compound & space group & system & method & remark & result & measured \\
\hline
2H-WSe$_{2}$ & - & - & optB88-vdW & - & bulk modulus B$_{0}$ 53 GPa & bulk modulus = 72 GPa \\
TiCoNiSi$_{6}$ & P3m1 & shear strain of +4.5% between the [0001] and [11-20] directions & DFT (PBE) & - & density of states within about 0.2 eV of the Fermi energy 0.262 states/eV per atom; strain-induced change in total energy 8.739 meV/atom; shear stress τ 4.371 GPa & - \\
WCrS$_{2}$Se$_{2}$ & P3m1 & biaxially strained by -2% in the (0001) plane & PET-MAD-S 1.6+D3(BJ) (machine-learned potential) & - & lowest zone-centre optic mode frequency (negative when imaginary) 22.38 cm^-1 & - \\
Zr$_{3}$Te$_{4}$ & R-3m & - & r2SCAN+rVV10 & - & density of states within about 0.2 eV of the Fermi energy 0.725 states/eV per atom & - \\
SrHgPCl & Pmm2 & - & MACE-MPA-0 (machine-learned potential) & without LO-TO splitting & highest Γ-point phonon frequency 327 cm^-1 & - \\
AlN & - & +1% uniaxial deformation along [11-20] & DFT (r2SCAN) & - & volume 10.4 Å³ per atom & unstrained AlN (P63mc): volume = 10.43 Å³/atom (diffraction) \\
VS$_{2}$ & - & atomically thin sheet, uniaxial strain of +1.5% in the sheet plane, transverse to the shortest primitive vector & DFT (r2SCAN) & without LO-TO splitting & highest Γ-point phonon frequency 437 cm^-1 & - \\
NbTaCSi & Pmm2 & - & MACE-MPA-0 (machine-learned potential) & without LO-TO splitting & highest Γ-point phonon frequency 324 cm^-1 & - \\
ZrMoC$_{2}$ & P4/mmm & - & PET-MAD-S 1.6 (machine-learned potential) & - & bulk modulus B$_{0}$ 253 GPa & - \\
KBeSb & P63/mmc & - & DFT (PBEsol) & - & hole effective mass m$_{h}$* harmonically averaged over directions 0.277 mₑ; shear modulus (VRH average) 24.64 GPa; Young's modulus E in the Hill approximation 59.28 GPa; Hill-averaged Poisson ratio 0.203; aggregate compressional wave velocity V$_{P}$ 4.365 km s⁻¹ & - \\
Sn4GeSTe4 & R3m & +1% biaxial strain in the (11-20) plane & DFT (PBE) & - & strain-induced change in total energy 0.992 meV/atom; avg. in-plane stress (+ = tension) 0.555 GPa & - \\
Pb$_{2}$TeS & R-3m & - & DFT (r2SCAN) & without LO-TO splitting & highest Γ-point phonon frequency 167 cm^-1 & - \\
alpha-cristobalite SiO$_{2}$ & - & biaxially strained by +1.2% in the (001) plane & DFT (PBE) & - & strain-induced change in total energy 0.405 meV/atom; avg. in-plane stress (+ = tension) 0.707 GPa & - \\
La4N2Se3 & Pnnm & - & MACE-MPA-0+D3(BJ) (machine-learned potential) & doubtful: it relaxed to a cell whose proportions differ from the given one's by over 8% & formation enthalpy -1.94 eV atom⁻¹ & - \\
CaWO$_{4}$ & I4$_{1}$/a & biaxially strained by -2% in the (001) plane & DFT (PBE) & - & electron effective mass 3.22 mₑ & - \\
Pt$_{4}$GeSi$_{3}$ & R3m & - & DFT (PBE) & - & formation enthalpy -0.48 eV atom⁻¹ & - \\
BaCrSb$_{2}$ & I4/mmm & - & MACE-MPA-0 (machine-learned potential) & - & volume 31.1 Å³ per atom & - \\
ScMg$_{3}$ & Pm-3m & cell parameters taken from ScIn$_{3}$ & AM05 & - & density of states within about 0.2 eV of the Fermi energy 0.887 states/eV per atom; shear modulus (VRH average) 17.54 GPa; Young's modulus E in the Hill approximation 46.96 GPa; single-crystal elastic constant C11 51.54 GPa; single-crystal elastic constant C12 47.13 GPa; single-crystal elastic constant C44 48.38 GPa & - \\
Bi$_{2}$In$_{2}$Co$_{2}$O$_{9}$ & Pbam & - & DFT (r2SCAN) & - & magnetization M 0.00 μ_B/atom & - \\
Sc$_{2}$Ni$_{2}$Al & P4/mbm & - & DFT (PBE) & - & formation enthalpy -0.55 eV atom⁻¹ & - \\
Ga$_{3}$Sc$_{2}$AlPN$_{5}$ & P3 & biaxially strained by +4.5% in the (11-20) plane & mBJ & - & computed smallest direct gap 2.925 eV & - \\
β-TaNO & - & - & SevenNet-l3i5 (machine-learned potential) & - & volume 10.9 Å³ per atom & volume = 10.76 Å³/atom (diffraction) \\
Li$_{2}$SbNbO$_{6}$ & Amm2 & - & DFT (PBEsol) & - & computed smallest direct gap 1.553 eV & - \\
HfAu$_{2}$ & I4/mmm & at 2 GPa & MACE-MPA-0 (machine-learned potential) & - & lowest zone-centre optic mode frequency (negative when imaginary) 100.4 cm^-1 & - \\